cubic RbCs2As (Fm-3m, #225)
functional: r2SCAN
volume: 42.2 Å³/atom

trigonal La3YO6 (P3m1, #156)
functional: PBEsol
volume: 15.3 Å³/atom

cubic Ni3Al (Fm-3m, #225)
functional: PET-OMat-S (machine-learned potential)
volume: 11.3 Å³/atom

4H-SnS2, at 4.5 GPa
functional: LDA
volume: 19.7 Å³/atom

orthorhombic TiNbPtAl5 (Pmm2, #25)
functional: r2SCAN
volume: 15.6 Å³/atom

CaSnS2 (P4/mmm), +1.5% biaxial strain in the (001) plane
functional: optB88-vdW
volume: 24.7 Å³/atom

hexagonal AgMg5 (P-62m, #189)
functional: LDA
volume: 20.1 Å³/atom

orthorhombic FeMn3B2 (Fmm2, #42), -1% biaxial strain in the (001) plane
functional: r2SCAN
volume: 8.4 Å³/atom

rhombohedral CuInGe2O6 (R3, #146)
functional: r2SCAN
volume: 10.1 Å³/atom

rhombohedral GeAs2Te4 (R-3m, #166), -1.2% uniaxial strain along [1-100]
functional: rVV10
volume: 29.1 Å³/atom

hexagonal SrMgAl4 (P6/mmm, #191), +2% uniaxial strain along [11-20]
functional: PET-MAD-S 1.6 (machine-learned potential)
volume: 22.6 Å³/atom

Rh10NiPt (I4/mmm)
functional: vdW-DF2
volume: 15.2 Å³/atom

ScVO4 (Cmcm)
functional: MS0
volume: 13.3 Å³/atom
measured: ScVO4 (I41/amd): volume = 11.72 Å³/atom (diffraction)

Hg3Zn5S5Se3 (P3m1)
functional: PBEsol
volume: 22.5 Å³/atom

rhombohedral TaV5C3 (R3, #146)
functional: PBEsol
volume: 11.1 Å³/atom

AuSn (Pnma)
functional: r2SCAN
volume: 22.0 Å³/atom
measured: AuSn (P63/mmc): volume = 22.35 Å³/atom (diffraction)